First-principles data

When HfNb₂CrC₄ in C2/m is calculated with HSE06, the net spin moment is 0.30 Bohr magnetons per atom.
When Mn₄Fe₂InGa in Pmmm is calculated with r²SCAN-L, the net spin moment is 1.72 Bohr magnetons per atom.
When MnFePtNi in Pmmm is calculated with AM05, the net spin moment is 1.41 Bohr magnetons per atom.
We ran r2SCAN on MoPO₅ in C2/c and found that its net spin moment is 0.14 Bohr magnetons per atom.
When FeCuNi₅ in Imm2 is calculated with PBEsol, the net spin moment is 0.79 Bohr magnetons per atom.
When Co₄PdPt₃ in Cm (sheared by +2.25% between the [100] and [010] axes) is calculated with r2SCAN, the net spin moment is 1.21 Bohr magnetons per atom.
When CuFeBi in P4/nmm (under uniaxial strain of +1.6% in the [001] direction) is calculated with PBEsol+SOC, the net spin moment is 0.81 Bohr magnetons per atom.
When K₂MnFCl₄ in P4/mmm is calculated with PBEsol, the net spin moment is 0.50 Bohr magnetons per atom.
We ran HSE06 on TiTaFeCo in F4̄3m (remark: doubtful) and found that its net spin moment is 0.46 Bohr magnetons per atom.
When BaLaFe₂O₅ in P4/mmm is calculated with HSE06, the net spin moment is 1.00 Bohr magnetons per atom.
When TiCo6Si5 in Cmmm (at 3 GPa) is calculated with r2SCAN, the net spin moment is 0.50 Bohr magnetons per atom.
When Mg₂GdAg in I4/mmm (at a pressure of 4.5 GPa) is calculated with PBEsol+U, the net spin moment is 0.00 Bohr magnetons per atom.
When Ru₂FeAl in Fm3̄m (biaxially strained by +0.8% in the (110) plane) is calculated with HISS (remark: not the ground state), the net spin moment is 1.12 Bohr magnetons per atom.
We ran r2SCAN on Hf₃Cr₂C₂N₃ in R3m and found that its net spin moment is 0.44 Bohr magnetons per atom.
We ran r²SCAN+D3(BJ) on VSn4Te10 in P-3m1 (remark: doubtful: it relaxed to a cell whose proportions differ from the given one's by over 8%) and found that its net spin moment is 0.10 Bohr magnetons per atom.
In experiments on unstrained Fe3Sn (P63/mmc), the saturation moment per atom is 1.7 μB (single crystal, 2 K, SQUID magnetometry). When Fe₃Sn in P6₃/mmc (under uniaxial strain of +0.5% in the [11̄00] direction) is calculated with HISS (remark: doubtful: the cells may be in different spin or electronic states, so their differences needn't come from the stated change), the net spin moment is 2.12 Bohr magnetons per atom.
When YFeC₂ in Amm2 is calculated with HSE03, the net spin moment is 0.50 Bohr magnetons per atom.
When Ru₈Ag in I4/mmm is calculated with r2SCAN, the net spin moment is 0.64 Bohr magnetons per atom.
We ran LDA on Co₃Ge₂S₂ in R3̄m (sheared by +2.25% between the [0001] and [11̄00] axes) and found that its net spin moment is 0.07 Bohr magnetons per atom.
When CrSeS in P3m1 is calculated with LDA (VWN), the net spin moment is 0.70 Bohr magnetons per atom.
We ran PBEsol on FeCo₄In₅ in P4/mmm (under uniaxial strain of -0.8% in the [110] direction) and found that its net spin moment is 0.31 Bohr magnetons per atom.
When Be₅Fe in F4̄3m (under uniaxial strain of +1.5% in the [001] direction) is calculated with HSE06, the net spin moment is 0.39 Bohr magnetons per atom.
We ran BEEF-vdW on NbVPd10 in C2/m and found that its net spin moment is 0.13 Bohr magnetons per atom.
When Cs₂RuCl₂Br₄ in I4/mmm is calculated with PBEsol+SOC, the net spin moment is 0.22 Bohr magnetons per atom.
When CaRuPb2O6 in R-3 is calculated with PBEsol, the net spin moment is 0.14 Bohr magnetons per atom.
When Ti₄Mn₃Pd in P4/mmm is calculated with r2SCAN (remark: doubtful), the net spin moment is 0.16 Bohr magnetons per atom.
When Hf₃TaMn₄ in P4/mmm is calculated with AM05 (remark: doubtful: the run may have ended in a false, metastable or unconverged electronic or spin state), the net spin moment is 0.00 Bohr magnetons per atom.
Measurements on KCrSe2 (R-3m) find a saturation moment per atom of 0.6825 μB (in a saturating field, 2 K, vibrating-sample magnetometry). When KCrSe₂ in R3̄m is calculated with r2SCAN, the net spin moment is 0.75 Bohr magnetons per atom.
We ran MS0 on W3VSe8 in P-6m2 (+1.6% biaxial strain in the (10-10) plane) and found that its net spin moment is 0.08 Bohr magnetons per atom.
When PuCo2 in Fd-3m is calculated with PBEsol+SOC (remark: doubtful), the net spin moment is 0.00 Bohr magnetons per atom.
When Co₇Pt in Fmm2 (cell parameters taken from Ru₇Pt) is calculated with LDA, the net spin moment is 1.56 Bohr magnetons per atom.
When Ca₂RuIrO₆ in C2/m is calculated with mBEEF, the net spin moment is 0.19 Bohr magnetons per atom.